Calculated properties

## cubic CsHPb$_{26}$Se$_{26}$ in Fm-3m
DFT (r2SCAN) results
calculated bandgap energy: 0.91 eV

## PbTi2O6 in Pbcn
hybrid DFT (HSE06) results
calculated bandgap energy: 3.35 eV

## hexagonal Al$_3$N$_4$Ta in P6$_3$/mmc
DD-r2SCANH with spin-orbit coupling results
calculated bandgap energy: 2.74 eV

## trigonal CoI$_2$SbSc$_2$ in P3m1
hybrid DFT (HSE06) results
calculated bandgap energy: 1.15 eV

## orthorhombic Al$_2$BaIr in Cmcm
DFT (r2SCAN) results
calculated bandgap energy: 0.00 eV

## orthorhombic BaCuGaK$_2$Si$_3$ in Pmn2$_1$
r2SCANh results
calculated bandgap energy: 0.86 eV

## GdFeO3-type BiO$_3$Rh
hybrid DFT (HSE06) results
calculated bandgap energy: 1.88 eV
observed: band gap = 1.3 eV (powder, diffuse reflectance)

## orthorhombic Cs$_2$MgS$_3$ in Pbcm
hybrid DFT (HSE06) results
calculated bandgap energy: 3.15 eV

## orthorhombic IrO$_3$Y in Pnma
hybrid DFT (HSE06) results
calculated bandgap energy: 2.80 eV

## triclinic AlDyGaO$_6$Y in P-1
hybrid DFT (HSE06) results
remark: 4f levels left out
calculated bandgap energy: 6.88 eV

## cubic Al$_6$BaLi$_4$O$_{12}$ in I-43m
hybrid DFT (HSE06) results
calculated bandgap energy: 4.72 eV

## B2ONH in C2/m
hybrid DFT (HSE06) results
calculated bandgap energy: 6.24 eV